Calculated properties

ordered W₀.₅Mo₀.₅N [P6₃/mmc, hexagonal], +1.5% biaxial strain in the (0001) plane, other dimensions held by PET-OMat-S (machine-learned potential) => lowest ω_opt(Γ) (< 0 if imaginary) 71.31 1/cm
Hf₂Au [I4/mmm, tetragonal], -1.5% uniaxial strain along [100] by PBEsol => cell parameter along the c axis 11.67 angstrom, density ρ 15.47 g/cm3, average nearest-neighbor distance ⟨dNN⟩ 2.945 angstrom, minimum first-shell distance around Au 2.945 angstrom, largest Au–ligand distance in the first coordination shell 3.219 angstrom, avg. transverse strain εT 0.513 % [observed: unstrained Hf2Au (I4/mmm): a = 3.231, c = 11.606 Å (X-ray powder diffraction)]
TaPV₂O₁₀ [Pm, monoclinic] by CHGNet 0.3.0 (machine-learned potential) (remark: doubtful: it relaxed to a cell whose proportions differ from the given one's by over 8%; without LO-TO splitting) => ω_max(Γ) 1241 1/cm
MgCd₄ZnS₆ [P3m1, trigonal], -1.2% biaxial strain in the (10-10) plane by r²SCAN => cell volume per atom 23.7 Å^3/atom
Li₂NbBiO₆ [R3, rhombohedral] by optB88-vdW => calculated minimum direct energy gap 1.147 eV
cubic lanthanum cobaltite, at 10 GPa by r2SCAN+rVV10 (remark: doubtful) => magnetic moment 0.00 Bohr magnetons per atom [observed: LaCoO3 (phase not stated): saturation moment per atom 0.14 μB (epitaxial film under tensile strain)]
tetragonal BTO by PET-OMat-S (machine-learned potential) (remark: without LO-TO splitting) => ω_max(Γ) 578 1/cm [observed: highest zone-centre phonon 515 cm⁻¹ (single crystal, Raman)]
RbKMnF₄ [I4mm, tetragonal], +3% biaxial strain in the (100) plane, other dimensions held by SevenNet-0+D3(BJ) (machine-learned potential) => total energy per atom referenced to zero strain 8.456 meV/atom, average of the two in-plane principal stresses (tension taken as positive) 2.326 GPa
NbN (niobium nitride) [P6₃mc, hexagonal] by MACE-MPA-0 (machine-learned potential) => cell volume per atom 13.0 Å^3/atom [observed: NbN (Fm-3m): volume 10.50 Å³/atom (diffraction)]
GeZrO₃ [P4mm, tetragonal] by PBE => density ρ 4.862 g/cm3, average nearest-neighbor distance ⟨dNN⟩ 2.059 angstrom, a-axis length 4.027 angstrom, mean distance between the germanium site and the 4 closest atoms 2.300 angstrom
cubic STO [Pm3̄m, cubic] by GW (G0W0@LDA) => calculated E_gap 3.28 eV [observed: band gap 3.25 eV (perovskite, ellipsometry)]
Si₂CGe [P3m1, trigonal] by PW91 => electronic DOS in a window of about ±0.2 eV centered on the Fermi energy 0.142 states/eV per atom
delafossite LuAgO₂ by HSE06@PBE => calculated E_gap 3.62 eV
Hg2SeTe [R3m] by optB88-vdW => lowest ω_opt(Γ) (< 0 if imaginary) 16.03 1/cm
ordered Cd₀.₅Zn₀.₅Ga₂O₄ [F4̄3m, cubic] by PBE => density ρ 6.068 g/cm3, average nearest-neighbor distance ⟨dNN⟩ 2.032 angstrom, a-axis length 8.618 angstrom, mean distance between the gallium site and the 6 closest atoms 2.034 angstrom
AgC₁₂, 2D slab by PBE (remark: doubtful) => workfunction 4.04 eV
ordered W₀.₇₅Mo₀.₂₅Se₁.₅Te₀.₅ [Pmm2, orthorhombic], -1% uniaxial strain along [001] by LDA (remark: doubtful) => reciprocal of the direction-averaged inverse hole effective mass 1.067 m_0
Mg₃Hg₂ZnS₆ [P3m1, trigonal] by PET-OMAD-S (machine-learned potential) (remark: without LO-TO splitting) => ω_max(Γ) 386 1/cm
ordered Hg₀.₅Zn₀.₅Se [P3m1, trigonal], on the lattice of HgZnS2 by r2SCANh => calculated minimum direct energy gap 1.212 eV
LiZn [R3̄m, rhombohedral], at 6 GPa by PBE => electronic DOS in a window of about ±0.2 eV centered on the Fermi energy 0.308 states/eV per atom, Fermi velocity averaged over the Fermi surface 9.962 10⁵ m/s
ZrTa₂C₃ [C2/m, monoclinic], C2/m order by PET-MAD-S 1.6 (machine-learned potential) => ΔEf -0.86 eV/atom
gamma-nickel, spins alternating (001) planes by LDA (remark: doubtful) => electronic DOS in a window of about ±0.4 eV centered on the Fermi energy 2.052 states/eV per atom
Rb2Na2Se3S3 [Cm] by PBE => reciprocal of the direction-averaged inverse hole effective mass 1.826 m_0
ordered Zr₀.₅Ti₀.₅O₂ [I4̄m2, tetragonal], +1.2% uniaxial strain along [110] by LDA => total energy per atom referenced to zero strain 0.722 meV/atom, axial stress under uniaxial loading (tensile positive) 1.631 GPa